Computed values

crystal	space group	case	functional	calculated Eg [eV]	experimental value
orthorhombic ordered In0.875Al0.125Sb	Amm2, orthorhombic	-	HSE12	0.73	-
trigonal Ni2CuSn2	P3m1, trigonal	on the lattice of Ni2AuSn2	DFT (r2SCAN)	0.00	-
Ca2AlTaO6	Fm-3m	on the lattice of Sr2AlTaO6	DD-r2SCANH	6.03	-
tetragonal Pt6NiBi	P4/mmm, tetragonal	-	HSE03	0.00	-
rhombohedral PbIn2SnO6	R-3, rhombohedral	-	r2SCANh	3.08	-
tetragonal Zr4CrFe3	P4/mmm, tetragonal	on the lattice of Ti4CrFe3	DFT (PBEsol)	0.00	-
rhombohedral HgB2GeO6	R-3, rhombohedral	-0.75% biaxial strain in the (11-20) plane	DFT (PBEsol)	2.16	-
monoclinic C6H4Br2O2S	Pc, monoclinic	-	HSE06+D3(BJ)	4.07	-
blue gold (AuIn2)	-	+3.6% shear strain between [001] and [110]	hybrid DFT (HSE06)	0.00	unstrained AuIn2 (Fm-3m): band gap = 0 eV (a metal, no gap)
Ba2ZrTiO6	P4/mmm	-	evGW0@PBEsol	3.92	Ba2ZrTiO6 (alloy, Pm-3m): band gap = 3.3 eV (diffuse reflectance)
tetragonal CaZnSiGeN4	I-4, tetragonal	-	rVV10	2.25	-
Ba2UCuO6	Fm-3m	-	DFT (PBEsol)	0.00	-
rhombohedral NiMn2TiO6	R3, rhombohedral	-	DFT (r2SCAN)	0.48	-
Al3PO7	R3m	-	GW (G₀W₀@HSE06)	8.87	-
Ca2Pd2Ag	C2/c	-	hybrid DFT (HSE06)	0.00	-
monoclinic MgZnBiSbN4	Pc, monoclinic	+2% biaxial strain in the (001) plane, other dimensions held	hybrid DFT (HSE06)	1.69	-